orthorhombic BeSiN2 in Pna2_1, biaxial ε∥ = -1%, (010) plane / PBEsol / mean atomic volume: 8.2 A^3/atom; vs expt.: unstrained BeSiN2 (Pna21): volume = 8.36 Å³/atom (diffraction)
InN in F-43m, P = 10 GPa / rSCAN / mean atomic volume: 14.6 A^3/atom; vs expt.: InN (P63mc) at ambient pressure: volume = 15.39 Å³/atom (diffraction)
ErTaO4 in P2/c / PET-OMat-S (machine-learned potential) / mean atomic volume: 12.4 A^3/atom; vs expt.: volume = 12.17 Å³/atom (diffraction)
Ag2Al in Pnma / EAM (force field) / mean atomic volume: 16.8 A^3/atom
ordered NbSn1.5Ge0.5 in Fdd2 / r2SCAN / mean atomic volume: 21.4 A^3/atom
Ge2SiC in R-3m, P = 1 GPa / rev-vdW-DF2 / mean atomic volume: 18.0 A^3/atom
BiSbOSe2 in Cmc2_1 / r2SCAN / mean atomic volume: 24.1 A^3/atom
MnPd2Al4 in R-3m, spins alternating (10-10) planes / PBEsol / mean atomic volume: 14.8 A^3/atom
CsCl-type NiTi / LDA / mean atomic volume: 12.7 A^3/atom; vs expt.: NiTi (P21/m): volume = 13.69 Å³/atom (diffraction)
SnCd4SSe4 in R3m / r2SCAN+rVV10 / mean atomic volume: 23.0 A^3/atom
CdO in Pm-3m, P = 12 GPa / r2SCAN-L / mean atomic volume: 11.5 A^3/atom; vs expt.: CdO (Fm-3m) at ambient pressure: volume = 12.94 Å³/atom (diffraction)
C8H7SbTe2 in P2_1 / rVV10 / mean atomic volume: 14.1 A^3/atom